Calculated properties

| crystal | symmetry | case | theory | remark | result | measured |
|---|---|---|---|---|---|---|
| In4BiS3 | I4/mmm | - | PET-MAD-S 1.6 (machine-learned potential) | without LO-TO splitting | highest phonon wavenumber at q = 0 (without LO–TO splitting) 200 1/cm | - |
| PtMo2Se2Te4 | P-6m2 | - | HSE12 | - | calculated energy band gap 0.0 eV | - |
| Co2AlSn2 | P-3m1 | -1% biaxial strain parallel to (10-10) | hybrid DFT (HSE06) | - | average volume per atom 15 A^3/atom | - |
| VPt3 | P63/mmc | ferromagnetic (0001) sheets with alternating magnetization | hybrid DFT (HSE06) | - | average volume per atom 15 A^3/atom | VPt3 (Pm-3m): volume = 14.49 Å³/atom (diffraction) |
| Hg2Zn5Te7 | I-4m2 | - | DFT-PBEsol | without LO-TO splitting | highest phonon wavenumber at q = 0 (without LO–TO splitting) 193 1/cm | - |
| MnBGe | P21/m | - | DFT (r2SCAN) | - | near-Fermi-level density of states (DOS, window half-width ≈ 0.2 eV) 0.215 states/eV per atom | - |
| Ti2TaNbC3 | Cm | - | DFT-PBEsol | - | near-Fermi-level density of states (DOS, window half-width ≈ 0.2 eV) 0.355 states/eV per atom | - |
| Cu3IrCd8 | Pm-3m | - | hybrid DFT (HSE06) | - | frequency of the lowest Γ-point optical mode (negative values denote imaginary frequencies) 66.16 1/cm | - |
| Ga4AlInN6 | R3 | -1% biaxial strain parallel to (11-20) | DFT (r2SCAN) | - | elastic strain energy 2.915 meV atom⁻¹; direction-averaged in-plane stress σip (positive for tension) -3.779 GPa | - |
| CdHgSSe | Ima2 | (001) in-plane biaxial strain of +3%, no out-of-plane cell relaxation | DFT (r2SCAN) | - | calculated minimum direct band gap 0.159 eV | - |
| Li14MnCuO9 | P3 | +2% biaxial strain parallel to (0001) | DFT (r2SCAN) | doubtful: the cells may be in different spin or electronic states, so their differences needn't come from the stated change | minimum distance from Li to its nearest neighbors 1.897 Å | - |
| ZnIn3AsTe4 | P1 | P1 order with 44% unlike pairs | evGW0@r2SCAN | - | calculated energy band gap 1.4 eV | - |